DFT results

Task: estimate the GW (G0W0@PBE) result for rhombohedral ZnCdC2O6 [R-3, No. 148].
Answer: theoretical band gap 5.5 eV

Task: estimate the MACE-MPA-0 (machine-learned potential) result for cubic Ni3Pt [Fm-3m, No. 225].
Answer: volume 12 Å³ per atom

Task: estimate the PET-OMat-S (machine-learned potential) result for 14H-silicon carbide (ε_[1-100] = -1.6%, uniaxial).
Answer: volume 10 Å³ per atom
Experiment gives unstrained SiC (P3m1) a volume of 10.35 Å³/atom (diffraction).

Task: estimate the LDA result for tetragonal Ni6GaSi [P4/mmm, No. 123] (ε_[110] = -1%, uniaxial).
Answer: lattice constant a 3.446 Å, lattice constant c 6.963 Å, density 9.037 g/cm³, mean distance to the nearest neighbour 2.416 Å, shortest distance from Ga to its first shell of neighbours 2.424 Å and longest distance from Ga to its first shell of neighbours 2.486 Å

Q: What does r2SCAN give for Sn2Si3Ge5 [Imm2] (+3% uniaxial strain along [010])?
A: The longest distance from Si to its first shell of neighbours is 2.446 Å and the mean transverse strain is -0.594 %.

Task: estimate the PBE result for NbN [Fm-3m].
Answer: elastic constant C44 79.48 GPa, Poisson's ratio (Hill average) 0.313, longitudinal speed of sound in a polycrystal 7.693 km/s, transverse speed of sound in a polycrystal 4.014 km/s and elastic Debye temperature 605.3 K
Measurements on it find a C44 of 117 GPa (295 K, neutron scattering), a Poisson's ratio of 0.26 (sound velocity) and a Debye temperature of 363 K (calorimetric, heat capacity). Measurements on NbN (hexagonal epsilon-NbN, P63/mmc) find a longitudinal speed of sound of 8.77 km/s (ceramic, 300 K, ultrasonic interferometry) and a transverse speed of sound of 4.91 km/s (ceramic, 300 K, ultrasonic interferometry).

Q: What does LAK give for rhombohedral Mn2ZrTiO6 [R3, No. 146] (biaxial ε_∥ = +1.5%, (0001) plane)?
A: The net moment is 0.0 μB per atom.

Task: estimate the MACE-MPA-0 (machine-learned potential) result for Zr3Mo2Si3 [P63/mcm].
Answer: volume 17 Å³ per atom